When Rb2SiF6 (Fm-3m) is measured, the highest zone-centre phonon is 732 cm⁻¹ (powder, infrared absorption in Nujol mull). At the GGA-PBE level, cubic Rb2SiF6 (remark: without LO-TO splitting) shows a maximum zone-center phonon frequency (no LO-TO splitting) of 686 cm⁻¹.

At the MS2 level, CuVOTe (#129) (+1% (001) biaxial strain) shows a DOS near E_F (about ±0.2 eV) of 0.284 states/eV per atom, a spin polarization ratio near the Fermi energy of 66.71 % and a maximum site-projected spin moment of 1.985 μ_B.

According to GGA-PBEsol, PbZnSeTe (#156) (remark: without LO-TO splitting) has a maximum zone-center phonon frequency (no LO-TO splitting) of 204 cm⁻¹.

At the PET-OMAD-S (machine-learned potential) level, Sn5Ge7Si4 (P3m1) shows a G_H of 27.39 GPa, a VRH Young's modulus of 70.91 GPa, a c11 of 92.82 GPa, a c12 of 39.97 GPa, a c13 of 34.95 GPa and a c33 of 113.8 GPa.